DFT results

ordered AlP$_{0.25}$As$_{0.25}$Sb$_{0.5}$ in P3m1 / DFT (PBEsol) / volume 25.3 Å3/atom
WMoGeSi3 in Cm, +1.5% uniaxial strain along [100] / PET-OMat-S (machine-learned potential) / volume 14.2 Å3/atom
MgO$_3$Ti in P4mm / SevenNet-l3i5+D3(BJ) (machine-learned potential) / volume 12.5 Å3/atom; vs measured: MgO3Ti (R-3): volume = 10.25 Å³/atom (diffraction)
AuP$_2$SbSe$_6$ in C2 / r2SCAN+D3(BJ) / volume 25.5 Å3/atom
Pd2GeSi in Pmn21 / PET-OMAD-S (machine-learned potential) / volume 15.2 Å3/atom
AsF$_6$Rb in R$\bar{3}$ / SevenNet-l3i5 (machine-learned potential) / volume 18.2 Å3/atom
ordered AgIn$_{0.5}$Ga$_{0.5}$Te$_2$ in Ama2, under biaxial strain of -2% in the (001) plane / PET-OMAD-S (machine-learned potential) / volume 31.5 Å3/atom
Sb2Se2Te in R3m / DFT (LDA) / volume 27.8 Å3/atom; vs measured: volume = 28.79 Å³/atom (diffraction)
wurtzite CdS in P63mc / DFT (PBE) / volume 26.1 Å3/atom; vs measured: volume = 25.12 Å³/atom (diffraction)
ordered Mg$_{0.5}$Zn$_{0.5}$SiN$_2$ in Pc, -1.2% [010] uniaxial strain / PET-OMat-S (machine-learned potential) / volume 10.6 Å3/atom
FeMn$_2$Ni$_3$ in Pmmm / PET-OMat-S (machine-learned potential) / volume 11.9 Å3/atom
L12 MnPt$_3$ in Pm$\bar{3}$m / r2SCAN+rVV10 / volume 14.8 Å3/atom; vs measured: volume = 14.80 Å³/atom (diffraction)
tetragonal HfO$_2$, under biaxial strain of +3% in the (001) plane / DFT (PBE) / volume 11.9 Å3/atom; vs measured: unstrained HfO2 (P21/c): volume = 11.53 Å³/atom (diffraction)
Chevrel-phase Mo$_6$PbS$_8$ / PET-OMat-S (machine-learned potential) / volume 19.3 Å3/atom; vs measured: volume = 18.63 Å³/atom (diffraction)
CdZnO2 in Cm / DFT (r2SCAN) / volume 14.0 Å3/atom
Se$_4$Tl$_3$V in I$\bar{4}$3m, under biaxial strain of -4.5% in the (001) plane / PET-MAD-S 1.6 (machine-learned potential) / volume 28.3 Å3/atom
Bi$_4$SnTe$_7$ in P$\bar{3}$m1 / rev-vdW-DF2 / volume 34.3 Å3/atom
B$_4$Co$_2$Mo in Immm, -3% [001] uniaxial strain / DFT (LDA) / volume 7.7 Å3/atom; vs measured: unstrained B4Co2Mo (Immm): volume = 8.34 Å³/atom (diffraction)
Fe$_4$N in Pm$\bar{3}$m / PET-OMat-S (machine-learned potential) / volume 10.8 Å3/atom; vs measured: Fe4N (P-43m): volume = 10.89 Å³/atom (diffraction)
beta-HV$_2$ in C2/m, under biaxial strain of +3% in the (001) plane / DFT (PBEsol) / volume 9.6 Å3/atom
CoMnNi$_2$ in R3m / MACE-MPA-0 (machine-learned potential) / volume 11.7 Å3/atom
Cd$_3$S$_2$Se in P2/m, under biaxial strain of -2.4% in the (001) plane / PET-MAD-S 1.6 (machine-learned potential) / volume 20.5 Å3/atom
C$_2$SiTi in P6$_3$mc / DFT (PBEsol) / volume 11.6 Å3/atom
ordered Si$_{0.5}$Ge$_{0.5}$ in P6$_3$mc / DFT (PBEsol) / volume 21.4 Å3/atom
Ba3MnGe5O14 in P321 / PBE+U / volume 15.2 Å3/atom
ordered Mg$_{0.5}$Zn$_{0.5}$O in Amm2 / DFT (PBE) / volume 9.9 Å3/atom
FeSiTa in Pnma / DFT (PBE) / volume 13.4 Å3/atom
ClK, pressurized to 3 GPa / rev-vdW-DF2 / volume 27.3 Å3/atom; vs measured: ClK (Fm-3m) at ambient pressure: volume = 31.15 Å³/atom (diffraction)
NiPd in Pm-3m / MEAM (force field) / volume 13.1 Å3/atom
Ge$_3$Si$_7$Sn$_4$ in Imm2, +0.5% [010] uniaxial strain / PET-OMat-S (machine-learned potential) / volume 25.2 Å3/atom
TaTiRe2 in P2/m, -0.5% biaxial strain in the (001) plane / PET-OMAD-S (machine-learned potential) / volume 15.3 Å3/atom
rhombohedral LaFeO3 in R-3c, spins ferromagnetic / optB86b-vdW / volume 11.4 Å3/atom; vs measured: LaFeO3 (Pnma): volume = 12.10 Å³/atom (50 K, diffraction)